- TiNbSr2O6 (P4/mmm): LDA cell volume per atom 12.2 Å³/atom
- rubidium tungstate (C2/m): PBEsol cell volume per atom 20.1 Å³/atom; vs measured: volume = 20.38 Å³/atom (diffraction)
- CaZn2P2 (P-3m1), -1% uniaxial strain along [0001]: PBEsol+D3(BJ) cell volume per atom 17.7 Å³/atom; vs measured: unstrained CaZn2P2 (P-3m1): volume = 19.31 Å³/atom (diffraction)
- BiAg3O3 (R3c): MACE-MPA-0 (machine-learned potential) cell volume per atom 18.2 Å³/atom; vs measured: BiAg3O3 (I41): volume = 15.83 Å³/atom (diffraction)